Cu2MoSe4 (I-42m), sheet, 4 layers / optPBE-vdW / hole effective mass m_h* harmonically averaged over directions 0.963 m0
monoclinic BaCuCrTe3 (010) surface (P21/m, #11), 10.5 Å film / PBEsol / net spin moment 0.50 μ_B/atom
tetragonal Ba3PtO4 (I4/mmm, #139), Fe_Pt, 1 in 4 / r²SCAN / substitution energy -0.05 eV
rhombohedral Sc4HfAl2 (11-20) surface (R-3m, #166), 9.6 Å film / PBEsol / electronic density of states near the Fermi level (within about 0.2 eV) 1.236 states/eV per atom
monoclinic ScIn4N5 (Cm, #8) / PET-OMAD-S (machine-learned potential) (remark: without LO-TO splitting) / highest-frequency Γ mode without LO–TO splitting 591 cm⁻¹
tetragonal Zr2FePtSb2 (I-42d, #122), Ru_Fe, 1 in 4 / optPBE-vdW / substitution energy -0.43 eV
rhombohedral TaMo7 (10-10) surface (R-3m, #166), 3.9 Å film / HSE12s / electronic density of states near the Fermi level (within about 0.2 eV) 0.637 states/eV per atom
alpha-quartz SiO2, Sb_Si, 16.7% Sb / HSE06@PBE / computed largest energy gap near the Fermi level 2.748 eV / computed occupied-unoccupied gap 1.460 eV / total magnetization of the cell 1 Bohr magnetons / maximum atom-resolved spin moment 0.203 Bohr magnetons [expt.: undoped SiO2 (quartz, P3121): band gap = 9.0 eV (approximate)]
trigonal ScAgTe2 (11-20) surface (P-3m1, #164), 10.4 Å film / PBEsol / CBM depth below vacuum 4.41 eV
Sc3AuAl2, (110) film, about 10 Å thick, with In for the outermost Al / HISS+SOC / WF 4.30 eV
orthorhombic HfNb11 (Cmmm, #65) / PBEsol+DMFT / max. long-lived d moment (PM state) 0.162 Bohr magnetons / largest instantaneous d-electron local moment 1.752 Bohr magnetons / effective mass enhancement 1.114
trigonal Y3NiIn3Si2 (P31m, #157), Ni_In^0, 27-atom cell, from the pure elements / PET-OMat-S (machine-learned potential) / E_form 0.04 eV
monoclinic Sr2Sn3O8 (C2/m, #12) / rigid-ion Morse (force field) / B_0 97 GPa
tetragonal YTaO4 (I41md, #109) / HSE06 / computed lowest direct bandgap 5.194 eV [expt.: YTaO4 (C2/c): optical gap = 5.0 eV (single crystal, absorption edge from Tauc plots of polarized transmittance)]
tetragonal CdZn4Te5 (100) surface (I-4, #82), 9.7 Å film / r²SCAN / computed lowest direct bandgap 1.784 eV
Ge2BiGaTe5 (R3m), neutral Bi vacancy, 36-atom cell, from the pure elements / r2SCAN+rVV10 (remark: doubtful) / E_form 1.42 eV
Ba2Pd3AuSn4 (P-4m2), neutral Au-on-Pd antisite (4-fold site), 30-atom cell, from the pure elements / r²SCAN / E_form 0.19 eV
tetragonal NaAgC2 (110) surface (P4/mmm, #123), 7.9 Å film / HSE06 / CBM depth below vacuum 3.21 eV
cubic ZrAg2In (Fm-3m, #225), Vac_In^0, 32-atom cell / LDA / electronic density of states near the Fermi level (within about 0.4 eV) 0.399 states/eV per atom
rhombohedral MgYSc2Zn4 (10-10) surface (R-3m, #166), 6.8 Å film / PBEsol / γ_surf 1.40 J/m²
orthorhombic BaSr3Sn2O8 (Amm2, #38) / HSE12 / computed band gap E_g 4.98 eV
orthorhombic Ga7AlP6As2 (Cmm2, #35), B_Ga (site 5 of 5), 14.3% B / HSE06 / unit-cell parameter a 7.648 angstrom / b 7.648 angstrom / cell parameter along the c axis 10.77 angstrom / average distance from the dopant site to its 4 nearest neighbors 2.054 angstrom / lattice volume change on a per-atom basis -6.358 %
cubic Ni6Zn2C (111) surface (Fm-3m, #225), 4.2 Å film / HSE06 / WF 5.03 eV
MgVRu2 (P4/mmm), (110) surface, 4.2 Å film / r²SCAN / electronic density of states near the Fermi level (within about 0.2 eV) 1.009 states/eV per atom